DFT results

- GaIn₃PSb₂As (space group Pmm2, No. 25): PBEsol computed band gap E_g 0.00 eV
- cubic perovskite NbSrO₃ (space group Pm3̄m, No. 221), under uniaxial strain of +1% in the [001] direction: revTPSS computed band gap E_g 0.00 eV
- CuAl7 (space group C2/m), at 1.5 GPa: PBE computed band gap E_g 0.00 eV
- MgZn (space group Pm-3m): PBEsol computed band gap E_g 0.00 eV; vs expt.: MgZn (oP4 (AuCd type), Pmma): band gap = 0 eV (a metal, no gap)
- LuScO₃ (space group P3m1, No. 156), (0001)-plane biaxial strain: +3.6%: PBEsol computed band gap E_g 3.47 eV
- indium sesquioxide (space group P3̄m1, No. 164): GW (G₀W₀@PBE) computed band gap E_g 0.93 eV; vs expt.: In2O3 (Ia-3): optical gap = 3.7 eV
- GaTlSSe (space group P3m1, No. 156): PBE+D3(BJ) computed band gap E_g 0.20 eV
- Mn2CdZn (space group P4/mmm): RPBE computed band gap E_g 0.00 eV
- Ga3AlN4 (space group P-43m), +1% biaxial strain in the (001) plane: PBE0@PBE computed band gap E_g 4.18 eV; vs expt.: Ga3AlN4 (alloy, P63mc): band gap = 3.95 eV (film, 106 nm, 300 K, spectroscopic ellipsometry)
- CrTiHfN3 (space group I4mm), +4.5% shear strain between [110] and [001]: PBE computed band gap E_g 0.00 eV
- Ba2BiNbO6 (space group Pmm2): PBEsol computed band gap E_g 1.37 eV; vs expt.: Ba2BiNbO6 (double perovskite, R-3): band gap = 2.8 eV (film, 300 K, UV-vis-NIR absorption)
- Zn₂Li₂PAs (space group R3m, No. 160): HSE06@PBE computed band gap E_g 1.73 eV
- TiWHf₂O₈ (space group Pm, No. 6), (001)-plane biaxial strain: -1.6%: PW91 computed band gap E_g 0.00 eV
- YBa2Cu3O7 (space group Pmmm), +1.5% shear strain between [010] and [100]: PBEsol computed band gap E_g 0.00 eV
- SnSiO₄ (space group P6̄m2, No. 187): HSE06@PBE computed band gap E_g 4.69 eV
- Mn₃Se₂ (space group P4mm, No. 99), applied [100]–[001] shear of +4.5%: PBEsol computed band gap E_g 0.00 eV